Simulation summary

4H-silicon carbide, biaxial ε_∥ = +1.2%, (0001) plane | DFT (r2SCAN) | V/N: 10.6 Å³ per atom [expt.: unstrained SiC (R3m): volume 10.35 Å³/atom (diffraction)]
PtCo3Fe2 (space group No. 65), biaxial ε_∥ = +1.6%, (100) plane | PET-OMat-S (machine-learned potential) | V/N: 12.4 Å³ per atom
L12 Pd3Fe (space group No. 221) | PET-OMat-S (machine-learned potential) | V/N: 14.7 Å³ per atom
SiSn (space group No. 225) | CHGNet 0.3.0 (machine-learned potential) | V/N: 24.1 Å³ per atom
SnSi2 (space group No. 119), biaxial ε_∥ = -0.75%, (001) plane | DFT-PBEsol | V/N: 24.2 Å³ per atom
ZnHgSe2 (space group No. 156), biaxial ε_∥ = +1.6%, (10-10) plane | Stillinger-Weber (force field) | V/N: 25.7 Å³ per atom
potassium tetrafluorogallate (KGaF4) (space group No. 119) | DFT-PBEsol | V/N: 15.8 Å³ per atom [expt.: KGaF4 (Pnma): volume 14.56 Å³/atom (diffraction)]
CdC6 (space group No. 191), 3 GPa | GFN1-xTB (tight binding) | V/N: 14.4 Å³ per atom
NbTaAsP (space group No. 8), +0.75% uniaxial deformation along [010] | PET-OMAD-S (machine-learned potential) | V/N: 16.4 Å³ per atom
Mo7WN8 (space group No. 187), biaxial ε_∥ = -0.8%, (0001) plane | PET-OMat-S (machine-learned potential) | V/N: 10.0 Å³ per atom
Rb3NaH4 (space group No. 47) | DFT-PBE | V/N: 24.1 Å³ per atom
Ruddlesden-Popper Fe2Sr3O6, biaxial ε_∥ = +2.4%, (110) plane | PET-OMat-S (machine-learned potential) | V/N: 14.9 Å³ per atom
HfTaNbN3 (space group Imm2) | DFT-PBEsol | V/N: 10.8 Å³ per atom
WNb4Si (space group No. 124) | DFT-PBEsol | V/N: 17.2 Å³ per atom
rhombohedral lanthanum orthoferrite, biaxial ε_∥ = -1.5%, (0001) plane | CHGNet 0.3.0 (machine-learned potential) | V/N: 12.3 Å³ per atom [expt.: unstrained LaFeO3 (Pnma): volume 12.14 Å³/atom (275 K, diffraction)]
SnSi5C6 (space group No. 156), biaxial ε_∥ = -1.2%, (10-10) plane | DFT-PBEsol | V/N: 11.0 Å³ per atom
bcc scandium | DFT-PBEsol | V/N: 23.9 Å³ per atom [expt.: Sc (P63/mmc): volume 25.00 Å³/atom (diffraction)]
fcc niobium metal | DFT-PBE | V/N: 18.7 Å³ per atom [expt.: Nb (Im-3m): volume 18.07 Å³/atom (diffraction)]
AuInH4 (space group Cmmm) | rev-vdW-DF2 | V/N: 12.8 Å³ per atom
NaKI2 (space group No. 166) | RPBE | V/N: 44.0 Å³ per atom
BiNb (space group No. 109), biaxial ε_∥ = +1.6%, (001) plane | DFT (LDA) | V/N: 22.7 Å³ per atom
CuNiO2 (space group P4/mmm) | DFT (LDA) (remark: doubtful) | V/N: 8.6 Å³ per atom
PbCs2O3 (space group No. 63) | AM05 | V/N: 22.7 Å³ per atom
CdMgTe2 (space group No. 156), +3% uniaxial deformation along [11-20] | PET-MAD-S 1.6 (machine-learned potential) | V/N: 34.8 Å³ per atom